Simulation summary

* NaTlO₂ [R3̄m]: r2SCAN+rVV10 volume 13.2 Å³/atom
* FeCl₂F [Immm]: r2SCAN+rVV10 volume 19.3 Å³/atom
* LiBF₄ [I4̄]: r2SCAN0 volume 15.0 Å³/atom [experimental value: LiBF4 (P3121): volume = 12.67 Å³/atom (200 K, diffraction)]
* LiMg₂MnH₆ [P3̄m1]: r²SCAN volume 9.1 Å³/atom
* BeB₂O₄ [Pm]: r²SCAN volume 7.0 Å³/atom
* Yb₂ZnPb [Fm3̄m], spin polarisation off: r²SCAN volume 25.7 Å³/atom
* Bi₂Hg₃S₂Cl₈ [C2/m]: PBE volume 28.6 Å³/atom [experimental value: volume = 26.40 Å³/atom (293 K, diffraction)]
* NiVCl₆ [R3̄]: r2SCAN+rVV10 volume 20.0 Å³/atom